First-principles data

With DFT-PBE, we obtain for the (100) surface plane of rutile-type CrO2 (film 4.4 angstroms in thickness) a work function φ of 5.6 eV.
Calculations on ordered InSb0.25P0.75 (space group P-43m) with PET-OMat-S (machine-learned potential) yield a mean atomic volume of 29 A^3/atom.
Calculations on a P dopant on a S site in Cu2ZnSnS4 (space group I-42m) (1/16 substitution) with DFT-PBEsol yield a substitution energy of 1.1 eV.
With SevenNet-l3i5 (machine-learned potential), we obtain for NiIr (space group P4/mmm) a Voigt–Reuss–Hill shear modulus of 101.0 GPa, a VRH-averaged elastic modulus E of 268.3 GPa, a Poisson's ratio νH in the Hill approximation of 0.328, an aggregate compressional wave velocity VP of 4.906 km s⁻¹, a transverse elastic wave velocity in the polycrystal of 2.480 km s⁻¹ and a Debye temperature derived from elastic moduli of 354.9 K.
Calculations on BaZrO3 (space group Imma) with MACE-MPA-0 (machine-learned potential) yield a formation enthalpy of -3.4 eV atom⁻¹. Experiment gives BaZrO3 (cubic perovskite, Pm-3m) a formation enthalpy of -1779 kJ/mol, or -3.688 eV/atom (powder, 298.15 K, bomb calorimetry).
Calculations on tetragonal LaOCl with DFT-PBE yield a calculated minimum direct energy gap of 4.069 eV.
With HSE06+D3(BJ), we obtain for the (11-20) surface plane of Ga2AlAs2Sb (space group P3m1) (film 8.3 angstroms in thickness) an electron affinity of 3.8 eV.
Calculations on a Zr dopant on a Sc site (site 2 of 2) in Sc2GaAlO6 (space group R3) (1/8 substitution) with BLYP yield a net magnetic moment of the simulation cell (spin only) of 0.972 μ_B and a highest spin moment of any atom of 0.134 μ_B.
Calculations on CdZn2Se3 (space group P3m1) with DFT-r2SCAN yield a lattice parameter a of 4.097 Å and a unit-cell parameter c of 20.38 Å.
Calculations on S substituting for I in a sheet of ZnI2 (1 in 24) with DFT-PBEsol yield a net magnetic moment of the simulation cell (spin only) of 1 μ_B and a highest spin moment of any atom of 0.377 μ_B.
Calculations on a N dopant on an O site (4-fold site) in Ni3SO6 (space group R3) (1/24 substitution) with DFT-PBE (remark: not the ground state) yield a calculated ε(lowest unoccupied) − ε(highest occupied) of 0.196 eV.
Calculations on CaCu4Pt (space group P-6m2) with DFT-PBEsol yield an electronic density of states near the Fermi level (within about 0.4 eV) of 0.310 states/eV per atom and an energy relative to the composition-weighted average of CaCu5 and CaPt5 in their P6/mmm forms of -100.1 meV per atom.
Calculations on a neutral Nb-on-Li antisite defect in ilmenite-type LiNbO3 (space group R-3) (pure-element reservoirs, 40-atom supercell) with MACE-MPA-0 (machine-learned potential) yield an energy of formation of 1.8 eV.
With DFT-PBE, we obtain for the (111) surface plane of Ag (film 4.7 angstroms in thickness) (remark: doubtful: it includes the strain energy of another functional's geometry) a γ_surf of 0.7 J/m^2. Experiment gives Ag (Fm-3m) a mean surface energy of 1.14 J/m² (crystal-vapor).
With DFT (LDA), we obtain for a freestanding sheet of ordered Sb2Se1.5Te1.5 (space group Cm) (2L) a calculated bandgap energy of 0.3 eV. Experiment gives bulk Sb2Se1.5Te1.5 (alloy) an optical gap of 0.09 eV (optical properties).
With DFT-PBEsol, we obtain for a Sn dopant on an In site in InAs (space group Pa-3) (1/16 substitution) a lattice parameter a of 7.433 Å, an avg. dopant–NN distance (4 neighbors) of 2.708 Å and a relative change in mean atomic volume of 0.382 %.
With PBE+D4, we obtain for the (0001) surface of rhombohedral Sb (space group R-3m) (7.4 Å film) an electronic density of states near the Fermi level (within about 0.2 eV) of 0.072 states/eV per atom.
With PET-MAD-S 1.6 (machine-learned potential), we obtain for NaCl-type SnSe a mean atomic volume of 27 A^3/atom. In the lab, it shows a volume of 27.27 Å³/atom (diffraction).
Calculations on a Zr dopant on a Hf site in Hf2CN (space group R-3m) (1/14 substitution) with PET-OMAD-S (machine-learned potential) yield a substitution energy of 0.1 eV.
With DFT (LDA), we obtain for a Hf dopant on a Bi site in rhombohedral perovskite BiAlO3 (x_Hf = 25%) a calculated largest eigenvalue gap in the neighborhood of the Fermi level of 2.921 eV and a calculated ε(lowest unoccupied) − ε(highest occupied) of 0.000 eV.
Calculations on the (11-20) surface plane of MgAl2 (space group P-3m1) (film 7.4 angstroms in thickness) with SevenNet-l3i5 (machine-learned potential) yield a γ_surf of 0.7 J/m^2.
Calculations on a neutral Sn monovacancy in SnZnSe2 (space group R3m) (supercell size: 28 atoms) with PBE+D3(BJ) yield an average nearest-neighbor outward relaxation at the defect site of -0.012 Å and a largest displacement of a host atom of 0.254 Å.
Calculations on ordered La2S1.5Se1.5 (space group Pmc21) with PET-OMAD-S+D3(BJ) (machine-learned potential) yield a Voigt–Reuss–Hill shear modulus of 18.30 GPa, a VRH-averaged elastic modulus E of 49.40 GPa and a Poisson's ratio νH in the Hill approximation of 0.350.
Calculations on the (100) surface of HfZrO4 (space group I-4m2) (4.0 Å film) with HSE06@PBE yield a calculated bandgap energy of 6.3 eV.
Calculations on an In dopant on a Pb site in rocksalt PbTe (1/16 substitution) with DFT-PBE yield a lattice parameter a of 6.556 Å, an avg. dopant–NN distance (6 neighbors) of 3.233 Å and a relative change in mean atomic volume of -0.604 %.
Calculations on the (010) surface plane of FeNiB2 (space group P21/m) (film 9.0 angstroms in thickness) with DFT-PBEsol (remark: doubtful) yield a work function φ of 5.3 eV.
Calculations on fcc La (space group Fm-3m) with DFT-PBEsol yield a mean atomic volume of 34 A^3/atom. Measurements on it find a volume of 37.13 Å³/atom (diffraction).
With DFT-r2SCAN, we obtain for the (110) surface of vacancy-ordered double perovskite Cs2SnCl6 (space group Fm-3m) (3.7 Å film) an ionization energy of 7.3 eV.
With MACE-MPA-0 (machine-learned potential), we obtain for ZrCoH3 (space group Cmcm) a mean atomic volume of 8 A^3/atom.
With DFT (LDA), we obtain for a freestanding sheet of ordered Hf0.5Ti0.5S2 (space group P2/m) (thickness 1 layer) (remark: doubtful: the gap is so narrow that the bands may be inverted) a CBM effective mass of 0.44 m_0.
With MACE-MPA-0 (machine-learned potential), we obtain for the (111) surface plane of PtAg3 (space group Pm-3m) (film 9.3 angstroms in thickness) a γ_surf of 0.9 J/m^2.
With DFT-PBEsol, we obtain for the neutral H interstitial in ordered W0.5Mo0.5N (space group Pmm2) (pure-element reservoirs, 32-atom supercell) (remark: doubtful: it includes the strain energy of another functional's geometry) an energy of formation of 1.3 eV.